InGa2Sb2As (P3m1, no. 156), external pressure of 6 GPa by SevenNet-l3i5 (machine-learned potential) => volume 26.5 Å³/atom
zirconium ditelluride (ZrTe2), 2D sheet, uniaxially strained by +1% along a shortest lattice vector, transverse dimensions unchanged by LDA => electronic DOS in a window of about ±0.2 eV centered on the Fermi energy 0.302 states/eV per atom, elastic strain energy 0.793 meV atom⁻¹, uniaxial stress as force per unit width (positive for tension) 0.443 N/m
orthorhombic platinum silicide (Pnma, no. 62) by GGA-PBE => electronic DOS in a window of about ±0.2 eV centered on the Fermi energy 0.225 states/eV per atom
W3MoS2Se6 (P3m1), -3% uniaxial strain along [1-100], other dimensions held by LAK => calculated bandgap 0.82 eV
Cd2Sb2O7 (Fd-3m) by TPSS (remark: doubtful) => hole conductivity effective mass (directional harmonic mean) 2.970 m0
B1 lead(II) sulfide, input structure in space group R3m by r²SCAN => compression modulus 61 GPa [lab value: bulk modulus = 58.6 GPa (295 K, Voigt-Reuss-Hill average of measured elastic constants)]
PbCdS2O6 (Pm), +1% uniaxial strain along [001] by LDA => volume 12.7 Å³/atom
MgZn3O4 (Imm2) by r²SCAN (remark: doubtful: it includes the strain energy of another functional's geometry) => formation energy per atom -1.95 eV per atom
Zr4CN3 (Pm-3m, no. 221) by r²SCAN => Hill-averaged Poisson ratio 0.233, polycrystalline longitudinal sound velocity 8.235 km/s, aggregate shear-wave velocity V_S 4.857 km/s, Debye temperature from elastic constants 693.9 K
MoWS6 (P4/mmm, no. 123) by PET-MAD-S 1.6 (machine-learned potential) => compression modulus 111 GPa
Sn2O3 (P21/c) by r²SCAN => formation energy per atom -1.59 eV per atom
Sn2PdLi (Fm-3m, no. 225) by WC (remark: without LO-TO splitting) => top zone-centre optical mode 303 cm⁻¹
NiSi3P4 (I-42m), +1.5% uniaxial strain along [110] by LDA => elastic strain energy 1.913 meV atom⁻¹, uniaxial tensile stress (negative in compression) 2.420 GPa
GaInS2Te (Imm2, no. 44) by PET-MAD-S 1.6 (machine-learned potential) => formation energy per atom -0.70 eV per atom
NbTa2C3 (Immm, no. 71), -1.2% uniaxial deformation along [100] by GGA-PBEsol => longest Ta–X distance (X = first-shell neighbor) 2.226 Å, average Poisson strain 0.303 %
Pt2NiCu9 (P4/mmm), -2% biaxial strain in the (110) plane by LDA (remark: doubtful) => electronic DOS in a window of about ±0.4 eV centered on the Fermi energy 0.438 states/eV per atom